Simulation summary

crystal, space group, case, functional, V/N [Å3/atom], measured
ordered ZnS0.2Te0.8, R3m, -, PBEsol, 26.1, -
PdSiTe, F-43m, -, SevenNet-l3i5 (machine-learned potential), 22.1, -
Rh3Sn, I4/mmm, -1% biaxial strain in the (100) plane, SevenNet-l3i5 (machine-learned potential), 15.6, -
MoNAs, Cmc21, -, r²SCAN, 12.6, -
YAu2As2, P-3m1, -, AM05, 20.9, -
MgBiO3, R-3, +1% biaxial strain in the (10-10) plane, r²SCAN, 13.6, -
HfMoZrCN2, Cmcm, -, PBEsol, 11.3, -
8H-SiC, P63mc, at 2.5 GPa, r²SCAN, 10.2, "SiC (8-layer polytype, P63mc) at ambient pressure: volume 10.34 Å³/atom (diffraction)"
Mg2Ga2O5, R3m, -, PBEsol+U, 11.0, -
Ti2NbBi, P4/mmm, -, HSE06, 18.7, -
C49 titanium disilicide, -, -, LDA, 13.6, TiSi2 (Fddd): volume 14.14 Å³/atom (diffraction)
MnGaSn, I4mm, +1% biaxial strain in the (001) plane, r²SCAN, 18.7, -
Ti6C5, C2/m, -, r²SCAN, 11.1, -
RbCoSe2, I-4m2, -, PET-OMat-S (machine-learned potential), 25.7, -
NaAlSnTe2Se2, C2, -, r²SCAN, 33.4, -
GaAl3Sb2As2, Pmm2, -, vdW-DF2, 28.6, -